Simulation summary

ordered In0.5Al0.5N [I-42d], nitrogen self-interstitial (N_i), in equilibrium with the phases into which the crystal would decompose by r2SCAN with HSE06 band edges (remark: further charges may be stable) → formation energy for EF in the middle of the band gap 3.48 eV
Na2BeSiO4 [P2_1/c], nitrogen-for-oxygen substitution (N_O), site 4e at 0.44 0.17 0.93, in the growth that favours it most by r2SCAN with HSE06 band edges (remark: further charges may be stable) → formation energy for EF in the middle of the band gap 1.98 eV
dysprosium oxide fluoride [R-3m], hydrogen interstitial (H_i) by r2SCAN with HSE06 band edges (remark: 4f levels left out) → E(-1/+1) - E_VBM 3.81 eV, E_CBM - E(-1/+1) 2.85 eV
bixbyite diindium trioxide [Ia-3], molybdenum–oxygen complex (Mo_In–O_i) by PBE0 → E(+1/+3) - E_VBM 1.55 eV, E(0/+1) - E_VBM 2.69 eV
MnCrSnO6 [P42nm], (100) surface, ending in 2 O over O, from the bulk band edges by r2SCAN+U → electron affinity (EA) 6.90 eV
SrV(AsO4)2 [C2/m], (101) slab, terminated by O over O and 2 O by r2SCAN+U → E_surf 0.64 J/m²
Mg2ZnTe3 [Cc], tellurium vacancy defect (Vac_Te), site 4a at 0.38 0.08 0.14 by DD-RSH-CAM → E(0/+2) - E_VBM 1.78 eV, E_CBM - E(0/+2) 1.76 eV, E(-2/0) - E_VBM 2.62 eV, E_CBM - E(-2/0) 0.92 eV
Ba4In2Te2S5 [P4/mbm], (001) surface, ending in half a plane of Te over In by r2SCAN+rVV10 → Δz of surface Te (positive away from the slab center) 0.03 Å
BaRu2O6 [P-31m], (11-20) slab, terminated by 2 O over O by r2SCAN → E_surf 0.89 J/m²
wurtzite aluminium nitride [P6_3mc], gallium–nitrogen complex (Ga_Al–N_i) by r2SCAN → E(+2/+3) - E_VBM -0.35 eV, E(+1/+2) - E_VBM 0.12 eV, E(0/+1) - E_VBM 1.76 eV, E(-1/0) - E_VBM 2.12 eV, E(-3/-1) - E_VBM 4.37 eV
zinc-blende indium nitride, Nd-on-In substitution, atomic chemical potentials pinned by the products of host decomposition by r2SCAN with HSE06 band edges → formation energy for EF in the middle of the band gap 0.83 eV
spinel magnesium scandium sulfide, (110) slab, terminated by half a plane of S over half a plane of Sc, half a plane of S and MgScS2, from the bulk band edges by r2SCAN → ionisation energy 6.50 eV
ordered LiTa0.25Nb0.75O3 [R3], fluorine-for-oxygen substitution (F_O), site 9b at 0.01 0.38 0.47 by HSE06 (remark: further charges may be stable) → zero-phonon line (ZPL) for hole capture at q = 0 4.31 eV, lattice relaxation energy for hole capture by the 0 charge state 0.96 eV, average phonon energy for hole capture in charge state 0 89 meV, S (Huang–Rhys, lower bound) for h⁺ capture at q = 0 10.8, crossing-point barrier for nonradiative multiphonon hole capture by the center in charge state 0 2.92 eV, emission peak energy for radiative hole capture in charge state 0 3.35 eV
ullmannite nickel antimonide sulfide by r2SCAN → DOS at the Fermi level (SOC included) 0.41 per eV per atom
B2 YbRh, (100) slab, terminated by half a plane of Yb over Rh by r2SCAN → mean tensile surface stress (τ11 + τ22)/2 2.7 N/m
AgMgInSe3 [Cm], (010) slab, terminated by AgMgInSe3 over AgMgInSe3, from the bulk band edges by r2SCAN+rVV10 → ionisation energy 5.47 eV
CrB-type ScGa, (001) slab, terminated by ScGa over ScGa by r2SCAN → E_surf 1.53 J/m²
NdMoO4Br [P-1], molybdenum-on-neodymium antisite (Mo_Nd), site 2i at 0.1 0.36 0.23 by r2SCAN with HSE06 band edges (remark: further charges may be stable) → ZPL (e⁻ capture at q = +1) 1.90 eV, lattice reorganization energy λ (e⁻ capture, initial q = +1) 0.78 eV, mean energy of the phonons coupled to electron capture by a center of charge +1 62 meV, classical electron capture barrier for charge state +1 0.40 eV, PL peak position for radiative electron capture by the +1 charge state 1.12 eV, emission linewidth at 300 K for electron capture by the +1 charge state 0.57 eV
SrRh2As2 [I4/mmm], (001) surface, ending in Sr over As by r2SCAN → WF 2.94 eV
GeSiS3 [P2_1/c], nitrogen-for-sulfur substitution (N_S), site 4e at 0.22 0.53 0.44 by r2SCAN+rVV10 with HSE06 band edges → unpaired-electron count n_unp at a net charge of +1 0.00, unpaired-electron count n_unp at a net charge of 0 1, unpaired-electron count n_unp at a net charge of -1 0.00
BaBi2F8 [C2/m], (100) surface, ending in 2 F over F, from the bulk band edges by HSE06 → electron affinity (EA) 2.41 eV
ScAt3 [C2/m] by r2SCAN+rVV10 → mean atomic volume 41.3 Å3/atom
YAgSn [P63mc], (10-10) surface, ending in AgSn over 2 Y by r2SCAN → WF 4.53 eV
C49 zirconium disilicide, (001) slab, terminated by half a plane of ZrSi2 over ZrSi2 by r2SCAN → Δz of surface Zr (positive away from the slab center) -0.10 Å
BeAl2SiN4 [I-42m], Mn on Al's site by r2SCAN with HSE06 band edges → emission linewidth at 300 K for electron capture by the +1 charge state 0.64 eV
Cu5V2O10 [P2_1/c] by r2SCAN → mean atomic volume 11.7 Å3/atom; vs measured: volume 11.50 Å³/atom (diffraction)
Ti6Rh7Al16 [Fm-3m], (100) surface, ending in half a plane of Rh over Ti by r2SCAN → WF 4.15 eV
iodine dioxide fluoride [P2_12_12_1], (100) slab, terminated by F over I and O, from the bulk band edges by HSE06 → ionisation energy 7.81 eV
Ba2SiP2 [P21/c], (010) surface, ending in Ba over Ba and 2 P, from the bulk band edges by r2SCAN+rVV10 → ionisation energy 2.26 eV
ordered Mg0.5Cd0.5SiP2 [I-4], magnesium-on-cadmium antisite (Mg_Cd), in the growth that favours it most by r2SCAN with HSE06 band edges → E_f(q = 0, EF = E_VBM) -0.04 eV
Mn5Si3-type pentaniobium trisilicide, (10-11) slab, terminated by Si over Nb by r2SCAN → WF 3.90 eV
HfxSc1−xB2 (x = 0.25) [P6/mmm], random alloy by r2SCAN → average Hf–B nearest-neighbor distance 2.52 Å, average Sc–B nearest-neighbor distance 2.52 Å